First-principles data

PBEsol gives VCrNi8 (P4/m, #83) (-2.4% equibiaxial strain in (001)) a calculated band gap of 0.0 eV.

EV93 predicts that BaCa2P2 (P-3m1, #164) has a calculated band gap of 1.9 eV.

PBEsol gives ordered Cs0.5Rb0.5CaSb (P4mm, #99) a calculated band gap of 1.6 eV.

GW (G0W0@PBEsol) predicts that SrPdH4 (Immm, #71) ([001]–[100] shear strain: +3%) has a calculated band gap of 2.8 eV.

LDA gives SrMgSSe (R3m, #160) (remark: doubtful: the result may owe much to the strain of another method's geometry) a calculated band gap of 2.4 eV.

HSE06 gives PdAuZn (Cm, #8) (-0.75% equibiaxial strain in (001)) a calculated band gap of 0.0 eV.

r²SCAN+SOC predicts that CaMgNb2B8 (Immm) has a calculated band gap of 0.0 eV.

LAK predicts that Li4OBr2 (I4/mmm, #139) (under uniaxial strain of +1.5% in the [110] direction) has a calculated band gap of 5.5 eV.

HSE06 gives Zr2AuZn (P4/mmm, #123) a calculated band gap of 0.0 eV.

r2SCAN predicts that ordered In0.8Ga0.2P0.4As0.6 (R3m, #160) has a calculated band gap of 0.3 eV.

PBEsol0+SOC gives ordered ZnSn0.5Ge0.5N2 (I-4, #82) (under uniaxial strain of -1% in the [001] direction) a calculated band gap of 2.6 eV.

HSE06+D3 gives C2F4 (P21/c) (at 2 GPa) a calculated band gap of 6.7 eV.

Experimentally, Cd0.4Zn0.6Te (alloy, zincblende, F-43m) has an optical gap of 1.7 eV (film, direct, thermally evaporated, annealed at 400 C in Ar, UV-VIS-NIR spectroscopy). HSE06 predicts that ordered Cd0.4Zn0.6Te (I-4m2, #119) has a calculated band gap of 1.9 eV.

HSE06 gives Sr2SSe (P4/mmm) (-2.25% biaxial strain in the (110) plane, other dimensions held) a calculated band gap of 3.1 eV.

When BiTaO4 (P-1) is measured, the band gap is 3.06 eV (powder, UV-vis diffuse reflectance). vdW-DF3-opt1 predicts that BiTaO4 (P-1, #2) has a calculated band gap of 2.9 eV.

PBEsol predicts that BaCu2AsP (I4mm, #107) (in the BaRh2AsP lattice) has a calculated band gap of 0.0 eV.